Calculations on a sheet of Sr2SbPSe6 with PBEsol (remark: doubtful: the cell and its end members may not have kept one structure) yield a mixing energy relative to isostructural SrSbSe<sub>3</sub> and SrPSe<sub>3</sub> sheets of 10.72 meV/atom. With PBEsol, we obtain for a neutral antimony interstitial (Sb<sub>i</sub>) in In<sub>2</sub>PSb [#115] (32-atom cell) (remark: doubtful) a total spin moment m<sub>s</sub> of the cell of 0.406 Bohr magnetons and a largest atomic spin magnetic moment of 0.042 Bohr magnetons. With r²SCAN, we obtain for a neutral sodium vacancy (V<sub>Na</sub>) in Na<sub>2</sub>Cu<sub>2</sub>TeO<sub>6</sub> [#12] (33-atom cell, from the pure elements) a formation energy E<sub>f</sub> of 3.98 eV. Calculations on the (11-20) surface of SnGe<sub>3</sub> [#156] (6.2 Å film, hydrogen-capped) with PBEsol yield an electron affinity χ of 3.23 eV. Calculations on La<sub>2</sub>Cl<sub>3</sub>Br<sub>3</sub> [#6] with PET-OMat-S+D3(BJ) (machine-learned potential) yield a bulk modulus B of 33 GPa. With PBEsol, we obtain for a neutral calcium vacancy (V<sub>Ca</sub>) in CaHg [#65] (under +1% of biaxial strain in the (110) plane, 32-atom cell) a mean radial displacement of the defect's first coordination shell (positive outward) of 0.036 Å and a maximum change in position of a host atom of 0.084 Å. With PBE+D3(BJ), we obtain for an aluminum substitutional on indium (Al<sub>In</sub>) (site 3 of 3) in In<sub>3</sub>GaS<sub>4</sub> [#156] (1 in 12) a computed largest spacing between adjacent energy levels near the Fermi level of 0.946 eV and a computed E<sub>gap</sub> (HOMO-LUMO) of 0.946 eV. Calculations on a two-dimensional (2D) nanosheet of antimony tritelluride [#62] (2 layers) with PBE+D3(BJ) yield an energy of cleavage of 0.55 J m-2. Calculations on Ba<sub>2</sub>LiOsO<sub>6</sub> [#225] with PBEsol yield an atomic volume of 13.0 Å3/atom. In experiments on it, the volume is 13.31 Å³/atom (diffraction). Calculations on SnSi<sub>2</sub> [#156] with PBEsol yield an a-axis length of 4.104 Å, a cell length c of 10.08 Å, a mass per unit volume of 3.948 g/cm3, an average nearest-neighbor distance ⟨d<sub>NN</sub>⟩ of 2.466 Å and a closest contact distance among atoms other than hydrogen of 2.345 Å. Calculations on Fe<sub>2</sub>NiAl<sub>3</sub> [#164] with EAM (force field) yield a bulk modulus B of 79 GPa. With PBEsol, we obtain for the (11-20) surface of CoNiGeSi<sub>3</sub> [#160] (7.6 Å film) a vacuum work function of 4.97 eV. With PBE, we obtain for NaCaHSiO<sub>4</sub> [#4] an atomic volume of 11.9 Å3/atom. Experiment gives it a volume of 11.62 Å³/atom (diffraction). With r²SCAN+D3(BJ), we obtain for a two-dimensional (2D) nanosheet of Sn<sub>2</sub>S<sub>3</sub>Se [#8] (4 layers) (remark: doubtful) a hole effective mass (harmonic mean over directions) of 0.480 mₑ. Calculations on a two-dimensional (2D) nanosheet of WMoS<sub>4</sub> [#12] (2 layers) with vdW-DF-cx yield an energy of cleavage of 0.46 J m-2. Calculations on a neutral H interstitial in Zr3TaC4 [R-3m] (32-atom cell, from the pure elements) with PET-OMat-S (machine-learned potential) yield a formation energy E<sub>f</sub> of 0.75 eV.